compound; symmetry; case; measured; functional; remark; result
hexagonal magnesium diboride; -; -; shear modulus 115.6 GPa (polycrystal, 295 K, resonant ultrasound spectroscopy), Young's modulus 272.5 GPa (ceramic, resonant ultrasound spectroscopy); PBEsol; -; "density of electronic states g(E) within roughly 0.4 eV on either side of the Fermi level 0.228 states/eV per atom; GH 124.9 GPa; VRH-averaged elastic modulus E 294.6 GPa; second-order elastic constant C11 435.5 GPa; second-order elastic constant C12 56.14 GPa; second-order elastic constant C13 43.67 GPa"
Rb2SrCaAsP; No. 6; 2/2 superlattice; -; r2SCAN; -; "average bond length from As to its 4 closest atoms 3.050 Å; average bond length from P to its 4 closest atoms 2.975 Å"
MgAu2Al; No. 194; -; -; optB88-vdW; -; density of electronic states g(E) within roughly 0.4 eV on either side of the Fermi level 0.219 states/eV per atom
cesium cyanide (CsCN); No. 160; -; CsCN (Pm-3m): formation enthalpy -27 kcal/mol, or -0.39 eV/atom (298 K); PBEsol; -; heat of formation -0.2 eV/atom
CaCl2; P42/mnm; -; CaCl2 (phase not stated): refractive index 1.52 (orthorhombic); PBEsol; -; "relative permittivity εr (electronic contribution, averaged over directions) 2.850; mean long-wavelength refractive index 1.688; birefringence (ne − no) 0.030"
NiAs-type SnCu; -; -; -; LDA; -; density of electronic states g(E) within roughly 0.4 eV on either side of the Fermi level 0.327 states/eV per atom
Li3AgH4Se2S2; No. 1; 1/1 superlattice; -; PET-OMat-S (machine-learned potential); -; θD^el 206.1 K
MgMnSe2; P4/mmm; 1 + 1 superlattice; -; PET-OMat-S (machine-learned potential); not the ground state; bulk elastic modulus 59 GPa
CdZn2BiSb; No. 156; 3/3 superlattice; -; r²SCAN-L; -; density of electronic states g(E) within roughly 0.4 eV on either side of the Fermi level 0.287 states/eV per atom
cubic perovskite BaNbO3; -; -; -; MACE-MPA-0 (machine-learned potential); -; heat of formation -2.9 eV/atom
Ta3Nb3Pt2; R32; 1 + 1 superlattice; -; PET-MAD-S 1.6 (machine-learned potential); -; heat of formation -0.4 eV/atom
InSb2Te4; -; 2D sheet, bilayer, parallel stacking, Te over Te; -; rev-vdW-DF2; doubtful; density of electronic states g(E) within roughly 0.2 eV on either side of the Fermi level 0.532 states/eV per atom
Sr2MgZnP2F2; No. 115; 1/1 superlattice; -; PBEsol; -; average electron effective mass 0.37 m_e
HfPb2; No. 63; -; -; PET-MAD-S 1.6 (machine-learned potential); doubtful: it relaxed to a cell whose proportions differ from the given one's by over 8%; heat of formation 0.1 eV/atom
Ti6AlSn; No. 187; 1/1 superlattice; -; SevenNet-0 (machine-learned potential); -; θD^el 231.3 K
Zr3Ta3AlIr; R32; 2 + 2 superlattice; -; PBEsol; -; density of electronic states g(E) within roughly 0.4 eV on either side of the Fermi level 0.814 states/eV per atom